DFT results

(10-10) hexagonal indium(III) nitride surface, 6.1 Å thick by DFT-LDA => mean nearest-neighbor separation 2.044 Å, film thickness measured between the outermost atomic centers 4.038 Å, smallest interatomic separation 2.021 Å
PdPt5GeSi5 [P4mm], neutral Pt vacancy (site 5 of 5), supercell of 48 atoms by r2SCAN+D3(BJ)-ATM => average DOS within approximately ±0.4 eV of the Fermi level 0.196 states/eV per atom
La2InGa11 [Cm] by DFT (PBEsol) => ρ 6.837 g/cm³, mean nearest-neighbor separation 2.606 Å, cell length a 8.528 Å, cell parameter along the b axis 8.534 Å, c-axis length 7.740 Å, angle β between the conventional lattice vectors a and c 90.60 degrees
InGaSe3 [R3m] by PBE+D3(BJ) => incompressibility 36 GPa
(001) ordered Ge0.5Si0.5O2 surface [P-42_1m], 11.1 Å thick by PET-OMAD-S (machine-learned potential) => surface energy γ 2.51 J m-2
(11-20) ordered Ga0.75Al0.25As surface [P3m1], 10.0 Å thick by HSE06+D3(BJ) => ionization potential (IP) 5.60 eV
AuCuSnBi [P3m1] by DFT (PBE) => formation energy from the elements -0.05 eV atom⁻¹
ilmenite-type LN, neutral Nb on the Li site, supercell of 40 atoms by DFT (PBEsol) => total spin magnetic moment of the cell 1.994 μB
(100) ε-tricopper antimonide surface, 6.4 Å thick by PW91 (remark: doubtful: it includes the strain energy of another functional's geometry) => surface energy γ 0.88 J m-2
(100) ferroelectric orthorhombic hafnia surface, 10.4 Å thick by r2SCAN meta-GGA => ionization potential (IP) 7.42 eV
(001) t-lanthanum niobate surface, 8.8 Å thick by DFT (PBE) => ionization potential (IP) 6.91 eV
FeB4 (iron tetraboride) [Pnnm], (001) face, 4.5 Å thick by SevenNet-l3i5 (machine-learned potential) => surface energy γ 3.27 J m-2
CoTe2 (cobalt ditelluride) [Pnnm], (010) face, 15.5 Å thick by DFT (PBE) (remark: doubtful: it includes the strain energy of another functional's geometry) => surface energy γ 0.21 J m-2
InS (indium monosulfide) [P6_3/mmc], two-dimensional crystal, 1L nanosheet by HSE06@PBE => calculated lowest direct band-gap energy E_dir 2.714 eV; vs experimental value: bulk InS (orthorhombic, Pnnm): smallest direct gap = 2.58 eV (single crystal, 10 K, optical absorption)
Cs4AgAu3O4 [Fmm2], substitutional Pb impurity at the Au site (site 1 of 2), 1 out of 9 by r2SCAN+rVV10 => total spin magnetic moment of the cell 1 μB, largest on-site spin moment 0.048 μB
(10-11) SrIn2 surface [P6_3/mmc], 7.6 Å thick by DFT (PBE) (remark: doubtful: it includes the strain energy of another functional's geometry) => surface energy γ 0.72 J m-2
ZrC (zirconium monocarbide) [P6_3/mmc] by r2SCAN meta-GGA (remark: doubtful) => average DOS within approximately ±0.4 eV of the Fermi level 0.173 states/eV per atom
ordered In0.5Ga0.5N [P3m1], neutral Ga on the In site, supercell of 36 atoms by DFT (PBE) => calculated occupied-unoccupied gap 0.450 eV
(11-20) ordered AlAs0.5P0.5 surface [P3m1], 11.9 Å thick by DFT (PBEsol) => electron affinity 3.98 eV
(010) ordered Mg0.4Cd0.2Hg0.4S0.4Te0.6 surface [Cm], 8.7 Å thick by r2SCAN meta-GGA (remark: doubtful: it includes the strain energy of another functional's geometry) => surface energy γ 0.26 J m-2
(10-10) hcp palladium surface, 4.8 Å thick by BLYP => calculated band gap E_g 0.00 eV; vs experimental value: bulk Pd (Fm-3m): band gap = 0 eV (a metal, no gap)
Cu2ZnSnS4 (copper zinc tin sulfide) [I-4], neutral Sn vacancy, pure-element reservoirs, 32-atom supercell by DFT-LDA => formation energy E_f 3.15 eV
ordered Ga0.5AlIn0.5O3 [R3] by DFT (PBEsol) => elastic stiffness c44 91.15 GPa, largest normal-mode wavenumber at the simulation cell's Brillouin-zone center 677.9 cm^-1, energy of mixing ΔE_mix (reference states: GaAl3O6 and GaIn3O6, both in space group R3) 42.37 meV atom⁻¹, Poisson's ratio ν_H in the Hill approximation 0.293, speed of sound (longitudinal, polycrystalline) 7.819 km s⁻¹, isotropic aggregate V_S 4.234 km s⁻¹
ordered GaP0.2As0.8 [Cm], substitutional Sn impurity at the As site (site 3 of 4), 1 out of 12 by DFT (PBE) (remark: doubtful: it includes the strain energy of another functional's geometry) => energy of substitution 1.49 eV